Calculated properties

DFT (PBEsol) gives a neutral tin-on-magnesium antisite in cubic magnesium stannide (periodic cell with 24 atoms) a density of states within about 0.4 eV of the Fermi level of 0.161 states/eV per atom.
DFT (PBEsol) predicts that a 2D sheet of ordered Sb2Se0.5S2.5 has a formation energy of -0.2 eV/atom.
DFT (PBE) gives the neutral carbon vacancy (6-fold site) in rhombohedral aluminum carbide (space group R-3m) (periodic cell with 49 atoms) (remark: doubtful) a net spin moment of the cell of 2 μB.
DFT (r2SCAN) predicts that Ge substituting for Sn in A15 Zr3Sn (space group Pm-3n) (1 in 8) has a density of states within about 0.4 eV of the Fermi level of 1.208 states/eV per atom.
r2SCAN+D3(BJ) gives CdSnAsP (space group I212121) (remark: doubtful: it includes the strain energy of another functional's geometry) an energy of mixing from CdSnP2 and CdSnAs2 in the I-42d structure of 4.039 meV/atom.
DFT (PBEsol) gives PtPb4 (space group Ccce) (remark: without LO-TO splitting) a highest zone-center phonon frequency of 121 cm-1.
DFT (PBEsol) gives the niobium(V) oxide (010) surface (space group Pmmn) (12.9 Å thick) a surface energy of 0.7 J/m2.
PBE+D3(BJ) predicts that an antimony substitutional on hafnium (site 1 of 2) in Hf3ReS8 (space group P-6m2) (1-in-9 replacement) has a lattice constant a of 3.439 Å, a lattice constant c of 23.91 Å, a mean distance from the doped site to its 6 nearest neighbours of 2.670 Å and a change in volume per atom of 0.574 %.
DFT (PBEsol) gives the (0001) surface of alpha-quartz SiO2 (space group P3221) (7.3 Å film) an ionization energy of 8.5 eV. In experiments on SiO2 (amorphous), the ionisation energy is 9.4 eV.
DFT (PBE) predicts that the (001) surface of reidite (zirconium silicate) (8.0 Å thick) has a surface energy of 0.8 J/m2.
DFT (r2SCAN) gives a neutral Ta vacancy in TaMoC2 (space group P-6m2) (36-atom cell) a density of states within about 0.4 eV of the Fermi level of 0.430 states/eV per atom.
PBEsol+U gives a (100)-oriented film of vanadium dioxide (slab thickness of about 9 Å) a net magnetic moment of 0.3 μB/atom.
r2SCANh predicts that Ca3GeS (space group Pnma) has a calculated widest gap near the Fermi level of 1.310 eV and a calculated gap between filled and empty levels of 1.310 eV.
LAK gives a selenium substitutional on antimony (site 2 of 5) in InGa6As2Sb5 (space group R3m) (with 20% selenium) a density of states within about 0.4 eV of the Fermi level of 0.119 states/eV per atom.
DFT (PBEsol) predicts that a neutral Ti vacancy (next to 4 C and 2 N) in Ti4C3N (space group Pm-3m) (32-atom cell) has a density of states within about 0.4 eV of the Fermi level of 0.211 states/eV per atom.
DFT (PBEsol) predicts that Sn substituting for Al (site 2 of 2) in In2AlN3 (space group P3m1) (1 in 6) has a substitution energy of 2.8 eV.
BLYP gives a niobium substitutional on vanadium in VWN2 (space group Imm2) (1-in-8 replacement) a density of states within about 0.4 eV of the Fermi level of 0.501 states/eV per atom.
PET-MAD-S 1.6 (machine-learned potential) predicts that TiMo2WGe8 (space group Pm) has a bulk modulus of 145 GPa.
DFT (PBE) gives the neutral gallium vacancy in ordered GaAs0.25P0.75 (space group P-43m) (periodic cell with 32 atoms) a mean outward shift of the defect site's first shell of neighbours of -0.120 Å and a largest shift of a host atom of 0.304 Å.
revPBE predicts that a (010)-oriented film of iron diantimonide (approximately 10 Å thick, with P on the outermost Sb sites) has a density of states within about 0.2 eV of the Fermi level of 0.623 states/eV per atom, a spin polarisation near the Fermi level of -26.36 % and a largest spin moment on one atom of 1.145 μB.
DFT (r2SCAN) predicts that the anti-CdI2-type CTa2 (11-20) surface (6.2 Å thick) has a density of states within about 0.2 eV of the Fermi level of 0.874 states/eV per atom.
DFT (PBE) gives WZr2TiN4 (space group P4/mmm) a density of states within about 0.4 eV of the Fermi level of 0.485 states/eV per atom.
DFT (r2SCAN) predicts that the B31 rhodium germanide (100) surface (11.3 Å thick) has a density of states within about 0.2 eV of the Fermi level of 0.516 states/eV per atom.
PBE+D3(BJ) predicts that WVS2Te2 (space group P3m1) has a lattice constant a of 3.326 Å and a lattice constant c of 12.75 Å.
DFT (PBE) gives a neutral Ga-on-In antisite (site 1 of 2) in In2GaAlO6 (space group R3) (40-atom cell) a mean outward shift of the defect site's first shell of neighbours of -0.111 Å and a largest shift of a host atom of 0.160 Å.
DFT-LDA gives a neutral aluminum-on-antimony antisite in ordered AlP0.5Sb0.5 (space group P-4m2) (periodic cell with 32 atoms) (remark: doubtful: the moment doesn't fit the electron count, so bands are partly filled on this k-mesh) a calculated gap between filled and empty levels of 0.000 eV.
DFT (PBEsol) predicts that a cadmium substitutional on gallium in wurtzite gallium phosphide (with 5.56% cadmium) has a lattice constant a of 3.837 Å, a lattice constant c of 6.357 Å, a mean distance from the doped site to its 4 nearest neighbours of 2.485 Å and a change in volume per atom of 1.008 %.
DFT (r2SCAN) predicts that the yttrium niobate (001) surface (space group P2/c) (10.6 Å thick) has an ionization energy of 7.5 eV.
PET-OMat-S (machine-learned potential) gives a lithium substitutional on zinc (site 1 of 3) in 6H-zinc selenide (space group P6_3mc) (1-in-18 replacement) a substitution energy of -0.3 eV.
DFT (PBEsol) predicts that hafnium silicate (space group Cmmm) has a static dielectric constant of 22. Measurements on HfSiO4 (I41/amd) find a static permittivity of 9.71 (powder, LCR meter at 1 MHz).
DFT (PBE) gives potassium lutetium sulfide (space group R-3m) a volume of 25 Å³/atom. Experiment gives it a volume of 24.61 Å³/atom (301 K, diffraction).
DFT (r2SCAN) gives TaNb5P6 (space group Imm2) a density of states within about 0.4 eV of the Fermi level of 0.216 states/eV per atom.